Simulation summary

PBE+D3(BJ) predicts that AlPS2Te2 (C2) (+3% biaxial strain in the (001) plane) (remark: doubtful) has a lattice constant b of 9.770 Å.
rev-vdW-DF2 predicts that an atomically thin sheet of Ge4SSeTe2 (remark: doubtful) has a lattice constant b of 4.422 Å.
DFT (PBEsol) gives orthorhombic Co2NiAl (Pmmm, orthorhombic) (remark: doubtful) a lattice constant b of 3.354 Å.
PBE+D3(BJ) predicts that monoclinic SbOF (P21/c, monoclinic) (remark: doubtful) has a lattice constant b of 6.378 Å and a lattice constant c of 5.326 Å.
DFT (PBE) predicts that VNb2TaO8 (P2/m) (+2% uniaxial strain along [100]) (remark: doubtful) has a lattice constant b of 2.948 Å, a shortest distance from V to its first shell of neighbours of 1.983 Å and a longest distance from V to its first shell of neighbours of 2.011 Å.
DFT (PBEsol) predicts that an atomically thin sheet of SnO (+4% uniaxial strain in its plane, at right angles to a shortest lattice vector) (remark: doubtful) has a lattice constant b of 3.921 Å.
DFT (PBE) predicts that monoclinic RbAgAu6S4 (Cm, monoclinic) (remark: doubtful) has a lattice constant b of 4.493 Å.
DFT (PBEsol) gives InAuO (Cmme) (remark: doubtful) a lattice constant b of 8.485 Å and a mean distance from the Au site to its 2 nearest neighbours of 2.014 Å.
r2SCAN meta-GGA gives a sheet of ScTeCl (remark: doubtful) a lattice constant b of 6.207 Å.
DFT (PBEsol) gives orthorhombic AgCuO (Cmme, orthorhombic) (remark: doubtful) a lattice constant b of 7.560 Å and a lattice constant c of 3.917 Å.
PBE+D3(BJ) gives orthorhombic Cd2SnZnO4 (Amm2, orthorhombic) a lattice constant b of 7.062 Å, a density of 7.078 g/cm³ and a shortest distance from O to its first shell of neighbours of 2.026 Å.
DFT (PBEsol) gives orthorhombic BaSrTi2O6 (Pmm2, orthorhombic) (-1% biaxial strain in the (100) plane) a lattice constant b of 7.782 Å.
DFT (PBE) gives monoclinic InCu3O2 (P2, monoclinic) (+2.4% uniaxial strain along [100]) a lattice constant b of 4.350 Å, a lattice constant c of 9.565 Å, a density of 5.781 g/cm³, a mean distance to the nearest neighbour of 1.942 Å and a mean transverse strain of -1.209 %.
DFT (PBEsol) predicts that monoclinic SnPtS2Te2 (P2/m, monoclinic) (-0.75% biaxial strain in the (001) plane) has a lattice constant b of 3.874 Å, a lattice constant c of 6.659 Å, a density of 7.341 g/cm³, a mean distance to the nearest neighbour of 2.532 Å, a shortest distance from S to its first shell of neighbours of 2.394 Å and a longest distance from S to its first shell of neighbours of 2.651 Å.
DFT (PBE) predicts that monoclinic Cs2PdI2F4 (C2/m, monoclinic) (-1% uniaxial strain along [010]) has a lattice constant b of 7.304 Å.
DFT (PBE) predicts that alpha-NaOH (Cmcm, orthorhombic) (started as Cmcm) (remark: doubtful) has a lattice constant b of 11.56 Å. Measurements on it find b = 11.378 Å (294 K, X-ray diffraction, on the paper's own axes).
DFT (PBEsol) gives orthorhombic Ga (Cmce, orthorhombic) (remark: doubtful) a lattice constant b of 7.575 Å. Experimentally, it has a = 4.523, b = 7.661, c = 4.524 Å (diffraction, on the paper's own axes).
DFT (PBE) gives fergusonite LuTaO4 (C2/c, monoclinic) (remark: doubtful) a lattice constant b of 10.96 Å and a mean distance from the Lu site to its 8 nearest neighbours of 2.343 Å.